{"formula": "B2 RuAl", "sg": "No. 221", "xc": "WC", "mean density of states in a window of roughly ±0.4 eV centred on EF [states/eV per atom]": 0.739}
{"formula": "TiWAlC", "sg": "P63mc", "case": "on the lattice of TiWRuC", "xc": "LDA", "mean density of states in a window of roughly ±0.2 eV centred on EF [states/eV per atom]": 0.399}
{"formula": "zinc-blende InP", "sg": "No. 216", "case": "-0.75% (111) biaxial strain", "observed": "unstrained InP (sphalerite, F-43m): band gap = 1.35 eV (at Γ)", "xc": "HSE06@PBE", "theoretical energy band gap [eV]": 1.4}
{"formula": "C2 Ta1 V1 W1", "sg": "No. 160", "xc": "GGA-PBEsol", "volume per atom [Å³/atom]": 11}
{"formula": "BaS3", "sg": "P-421m", "case": "-2% biaxial strain in the (110) plane", "observed": "BaS3 (P-421m): optical gap = 2.6 eV (give or take 0.1, at room temperature, from a Tauc plot of transmittance, on a polycrystalline film)", "xc": "HSE06@PBE", "theoretical direct band gap [eV]": 2.300}
{"formula": "CsCl-type LiHg", "sg": "Pm-3m", "xc": "GGA-PBE", "mean density of states in a window of roughly ±0.2 eV centred on EF [states/eV per atom]": 0.316, "⟨vF⟩ [10⁵ m/s]": 11.44, "G_Hill [GPa]": 16.73, "isotropic Young's modulus in the Voigt–Reuss–Hill (VRH) scheme [GPa]": 42.66, "C11 [GPa]": 44.52, "C12 [GPa]": 25.16}
{"formula": "zinc-blende ZnSe", "sg": "F-43m", "case": "-1% biaxial strain in the (111) plane", "observed": "unstrained ZnSe (zinc blende, F-43m): highest zone-centre phonon = 205 cm⁻¹ (powder, 300 K, Raman scattering)", "xc": "PET-OMat-S+D3(BJ) (machine-learned potential)", "remark": "without LO-TO splitting", "highest-frequency Γ mode without LO–TO splitting [cm^-1]": 214}
{"formula": "A15 Nb3Sn", "sg": "Pm-3n", "observed": "NbSn0.3333 (alloy, Pm-3n): formation enthalpy = -21.59 kJ/mol (298 K, Knudsen effusion mass spectrometry at high temperature)", "xc": "MS2", "E_form [eV per atom]": -0.3}
{"formula": "OsB2", "sg": "P63/mmc", "xc": "GGA-PBE", "mean density of states in a window of roughly ±0.2 eV centred on EF [states/eV per atom]": 0.342}
{"formula": "Au1 Br3 Cs1", "sg": "No. 139", "case": "lattice parameters set to CsAuI3 values", "xc": "GGA-PBEsol", "mean nearest-neighbour distance [Å]": 2.783}
{"formula": "Au1 Ga1 O2", "sg": "No. 194", "xc": "rSCAN", "theoretical direct band gap [eV]": 2.098}
{"formula": "Be1 S2 Zn1", "sg": "No. 156", "case": "uniaxial ε_[0001] = +2%, ε⊥ = 0", "xc": "GGA-PBEsol", "mean nearest-neighbour distance [Å]": 2.174, "shortest Zn–X distance (X in the first shell) [Å]": 2.283, "longest center-to-vertex distance in the Zn coordination polyhedron [Å]": 2.331}
{"formula": "α-Ti", "case": "-2.4% (0001) biaxial strain", "observed": "unstrained Ti (P63/mmc): volume = 17.66 Å³/atom (diffraction)", "xc": "PET-OMAD-S (machine-learned potential)", "volume per atom [Å³/atom]": 16}
{"formula": "Co2 Rh1 W1", "sg": "No. 123", "xc": "MACE-MPA-0 (machine-learned potential)", "bulk modulus [GPa]": 279}
{"formula": "Zr2N2S", "sg": "P-3m1", "xc": "PBEsol on HSE06 bands + SOC", "directionally averaged electron mobility at 300 K [cm2/V·s]": 206.2, "basal-plane electron mobility at 300 K [cm2/V·s]": 245.8, "electron mobility along the c axis at 300 K [cm2/V·s]": 126.9, "μn (∥ strain plane, avg., 300 K) [cm2/V·s]": 245.8, "μe,⊥(300 K) along the strain-plane normal [cm2/V·s]": 126.9, "300 K hole mobility μp, avg. over crystal directions [cm2/V·s]": 207.9}
{"formula": "Al1 Nb1 Ru2", "sg": "No. 123", "xc": "r²SCAN", "resistivity ρ at 300 K [uOhm cm]": 14}